First-principles data

Within PBEsol, Cd2ZnSSe2 (space group Cmc21) (+2.4% uniaxial strain along [100], other dimensions held) is found to have a calculated bandgap energy of 0.86 eV.
Within PBE0, YAlO2S (space group P4mm) (-2.4% biaxial strain in the (001) plane) is found to have a calculated bandgap energy of 5.41 eV.
Within PBEsol, H6MnO3F3 (space group R3m) is found to have a calculated bandgap energy of 0.00 eV.
Pt4S (space group P-421c) was studied in LAK, where its calculated bandgap energy equals 0.00 eV.
Within GW (G0W0 from r2SCAN), rock-salt YN (space group Fm-3m) (-1% biaxial strain in the (111) plane) is found to have a calculated bandgap energy of 0.75 eV. In the lab, unstrained YN (Fm-3m) shows a band gap of 1.5 eV.
Ta3Nb2W3 (space group Immm) was studied in optB86b-vdW, where its calculated bandgap energy equals 0.00 eV.
Within DSH, CaAg2C2O6 (space group P-3) is found to have a calculated bandgap energy of 5.81 eV.
Within HSE06, Ag3NbS3Te (space group R3m) is found to have a calculated bandgap energy of 2.28 eV.
Within HSEsol, BaTi2SnO6 (space group P4/mmm) is found to have a calculated bandgap energy of 2.44 eV.
Within HISS, K2NiPbO4 (space group P2/m) (no spin) is found to have a calculated bandgap energy of 1.42 eV.
NaInO2 (space group R-3m) (-2.4% uniaxial strain along [1-100], other dimensions held) was studied in PBEsol+D3, where its calculated bandgap energy equals 2.08 eV. Experiment gives unstrained NaInO2 (rhombohedral delafossite, R-3m) a band gap of 3.9 eV (powder, diffuse reflectance spectroscopy).
SiF4 (space group C2/c) (-1% biaxial strain in the (001) plane) was studied in HSE06+D3, where its calculated bandgap energy equals 10.27 eV.
PuCl3 (space group P63/mmc) was studied in r2SCAN, where its calculated bandgap energy equals 0.88 eV.
Within HSE06, ScN (space group P42/mnm) is found to have a calculated bandgap energy of 3.22 eV. In the lab, ScN (rock salt, Fm-3m) shows a band gap of 1.2 eV (ARPES).
Within rev-vdW-DF2, SiH8 (space group I-4m2) (at 1 GPa) is found to have a calculated bandgap energy of 6.78 eV.
Ti6CSe2 (space group C2/m) was studied in LDA, where its calculated bandgap energy equals 0.00 eV.